Calculated properties

DFT (PBEsol) gives Nd2CdHg in P4/mmm (1 + 1 superlattice) a magnetic moment of 1.89 μB/atom.
r2SCAN meta-GGA gives LaYRh$_2$In$_4$ in C2/m, monoclinic (2:2 superlattice) an E$_{form}$ of -0.75 eV atom⁻¹.
HSE06 hybrid DFT gives CuHg$_2$GaSe$_4$ in I$\bar{4}$2m, tetragonal a computed energy band gap of 0.46 eV.
PET-OMat-S (machine-learned potential) gives YbNiPtAs$_2$ in P4/mmm, tetragonal (2:2 superlattice) (remark: doubtful: it relaxed to a cell whose proportions differ from the given one's by over 8%) an average volume per atom of 17.3 Å³ per atom.
DFT (PBEsol) gives CsScO$_2$ in R$\bar{3}$m, rhombohedral a bulk modulus B$_0$ of 103 GPa.
r2SCAN-L gives ZrNi$_2$SiGe in I4mm, tetragonal (3:3 superlattice) a mean density of states in a window of roughly ±0.4 eV centred on E$_F$ of 0.630 states/eV per atom.
r2SCAN meta-GGA predicts that Sr$_3$Ca$_3$Sn$_2$O in P3m1, trigonal (1:1 superlattice) has an E$_{form}$ of -1.13 eV atom⁻¹.
DFT-LDA predicts that MoPt2-type VPt$_2$ in Immm, orthorhombic has an average volume per atom of 13.9 Å³ per atom. Experiment gives it a volume of 14.39 Å³/atom (diffraction).
r2SCAN meta-GGA gives Ir$_2$SnPb in P$\bar{6}$m2, hexagonal a mean density of states in a window of roughly ±0.4 eV centred on E$_F$ of 0.442 states/eV per atom.
AM05 gives VMoB3 in Amm2 (1 + 1 superlattice) (remark: doubtful: it includes the strain energy of another functional's geometry) an E$_{form}$ of -0.68 eV atom⁻¹.
PET-OMAD-S (machine-learned potential) predicts that Sr3Pb3N2Bi2 in P-6m2 (1 + 1 superlattice) has a Debye temperature derived from elastic moduli of 162.1 K.
DFT-LDA gives sodium titanium disulfide (NaTiS$_2$) in P$\bar{3}$m1, trigonal a computed energy band gap of 0.00 eV.
DFT (PBEsol) predicts that AgCuAuInBi$_2$ in Pm, monoclinic (2:2 superlattice) has a reflectivity R(λ = 589 nm) of 70.09 %, an optical constant n at 589 nm of 1.951, an extinction coefficient k at 589 nm of 4.169, an optical constant n at 193 nm of 0.887 and an extinction coefficient k at 193 nm of 1.833.
DFT (PBEsol) gives TaVPd in P4mm (1 + 1 superlattice) an E$_{form}$ of -0.20 eV atom⁻¹.
DFT (PBEsol) predicts that CsKCeI5Br in Cm (2 + 2 superlattice) has a hole effective mass m$_h$* harmonically averaged over directions of 1.249 mₑ.
MACE-MPA-0 (machine-learned potential) gives Zn$_2$GaAl in C2/m, monoclinic (remark: doubtful: it relaxed to a cell whose proportions differ from the given one's by over 8%) an average volume per atom of 16.5 Å³ per atom.
MS-B86bl gives TiBrClI$_2$ in Cmmm, orthorhombic (1:1 superlattice) (remark: doubtful) a m$_e$* of 0.61 mₑ.
M08-SO predicts that orthorhombic silicon(IV) sulfide has a computed energy band gap of 6.33 eV.
r2SCAN meta-GGA gives CuBSeS in I212121 (1 + 1 superlattice) (remark: doubtful) a m$_e$* of 0.43 mₑ.
TM gives MoSi2-type Au$_2$Al in I4/mmm, tetragonal a mean density of states in a window of roughly ±0.4 eV centred on E$_F$ of 0.236 states/eV per atom.
DFT (PBEsol) gives IrCd4 in Ccce a mean density of states in a window of roughly ±0.4 eV centred on E$_F$ of 0.446 states/eV per atom.
r2SCAN meta-GGA gives PdPtIn$_3$Ga in Pma2, orthorhombic (2:2 superlattice) (remark: doubtful: differences from other cells or methods may come from unequal k-meshes, smearings or other settings) an average distance from Pd to its 8 nearest neighbors of 2.731 Å.
DFT (PBEsol) gives Ba$_6$S$_5$ in C2/m, monoclinic an average volume per atom of 34.5 Å³ per atom.
r2SCAN+D3(BJ) predicts that SnSeS in P3m1 (2 + 2 superlattice) has a hole effective mass m$_h$* harmonically averaged over directions of 0.937 mₑ.